Calculated properties

Formula  Space group  Method  Result  expt.
S1 Sc2 Se2  Immm, no. 71  r²SCAN  effective mass of electrons 0.49 m0  -
Ag1 C2 Ni1 O6  C2/c, no. 15  r2SCAN+U  maximum sphere-projected spin moment 1.74 μB  -
Fe1 Ni1  Pmma, no. 51  r²SCAN  magnetic moment per atom 1.8 μB per atom  Fe0.5Ni0.5 (alloy, Fm-3m): saturation moment per atom 1.69 μB (experimental value quoted from Swartzendruber et al.)
Na1 Sb1  P2$_1$/c, no. 14  r2SCAN+rVV10  calculated energy band gap 0.7 eV  band gap 0.82 eV
Ba4 Mg5 Y1  P4/mmm, no. 123  r²SCAN  mean Ba Bader volume 35.9 Å3; mean Y Bader volume 27.9 Å3; mean Mg Bader volume 42.5 Å3  -
vanadium trichloride (VCl$_3$)  P$\bar{1}$, no. 2  r2SCAN+U+rVV10  elastic stiffness constant C$_{44}$ 6.3 GPa; elastic stiffness constant C$_{55}$ 6.0 GPa; elastic stiffness constant C$_{66}$ 22.9 GPa; elastic stiffness constant C$_{14}$ -0.3 GPa; elastic stiffness constant C$_{15}$ -1.3 GPa; elastic stiffness constant C$_{16}$ 1.9 GPa  -
Fe6Ge2N  P4/mmm  r²SCAN  Fe–N nearest-neighbor distance 1.91 Å; Fe–Fe nearest-neighbor distance 2.51 Å; Fe–Ge nearest-neighbor distance 2.57 Å  -
Ag2CdGeTe2Se2  C2  HSE  calculated lowest direct bandgap 0.80 eV; calculated E$_g$ (with SOC) 0.63 eV; calculated minimum direct band gap with spin-orbit coupling 0.63 eV  -
As1 P2 Pd8  Cm, no. 8  r²SCAN  product of resistivity and electron mean free path along the least favourable axis 27.1 ×10⁻¹⁶ Ω m²  -
Al1 Mo2 V5  I4/mmm, no. 139  r²SCAN  elastic stiffness constant C$_{11}$ 320 GPa; elastic stiffness constant C$_{12}$ 149 GPa; elastic stiffness constant C$_{13}$ 155 GPa; elastic stiffness constant C$_{33}$ 310 GPa; elastic stiffness constant C$_{44}$ 85.5 GPa; elastic stiffness constant C$_{66}$ 88.0 GPa  -
Al1 Ni4 P1 Pd1  P4/mmm, no. 123  r²SCAN  ratio of absorption cross-section to particle volume for a small sphere suspended in water at wavelengths of 400 to 700 nm 15 μm²/μm³; ratio of absorption cross-section to particle volume for a small sphere suspended in water at wavelengths of 700 to 1350 nm 3.4 μm²/μm³  -
Ca3Ni8Zn  R3m  r²SCAN  magnetic moment per atom 0.2 μB per atom  -